First-principles data

Q: What does DFT-HSE06 give for the (11-20) surface of SrYAu2Zn2 (P-3m1) (4.5 Å film)?
A: The calculated band gap is 0.00 eV.

Q: What does HSE06+D3(BJ) give for a two-dimensional structure of 1T-palladium diselenide (3-layer stack)?
A: The calculated band gap is 0.00 eV.
In the lab, PdSe2 (puckered pentagonal layered, Pbca) shows a band gap of 0.59 eV (few layers, film, 15 layers, 300 K, optical absorption).

Q: What does DFT (LDA) give for a (100)-oriented surface of Ni₂MoSi₂ (P4/mbm) (thickness t = 6.7 Å)?
A: The calculated band gap is 0.00 eV.

Task: estimate the MS1 result for a (110)-oriented surface of FeSc₂Mg (P4/mmm) (thickness t = 6.6 Å).
Answer: calculated band gap 0.00 eV

Q: What does DFT-HSE06 give for a (100)-oriented surface of WTiO₃ (C2/m) (thickness t = 5.2 Å)?
A: The calculated band gap is 0.00 eV.

Task: estimate the DFT-r2SCAN result for VNb₂TaC₂ (P3m1).
Answer: calculated band gap 0.00 eV

Q: What does rVV10 give for a two-dimensional structure of HPbOI (C2/m) (3-layer stack)?
A: The calculated band gap is 1.99 eV.

Task: estimate the DFT-HSE06 result for the (100) surface of TaNb2Mo5 (I4/mmm) (9.0 Å film).
Answer: calculated band gap 0.00 eV

Task: estimate the DFT-r2SCAN result for Ga₃AlPt₁₀Y₂ (Amm2).
Answer: calculated band gap 0.00 eV

Q: What does r2SCAN+rVV10 give for a two-dimensional structure of Re₂CoO₈ (P3̄m1) (2-layer stack)?
A: The calculated band gap is 0.00 eV.

Q: What does HISS give for GaAg₂SrSi (I4mm)?
A: The calculated band gap is 0.00 eV.

Task: estimate the DFT-HSE06 result for a (110)-oriented surface of InZn₂Y₈ (C2/m) (thickness t = 14.4 Å).
Answer: calculated band gap 0.00 eV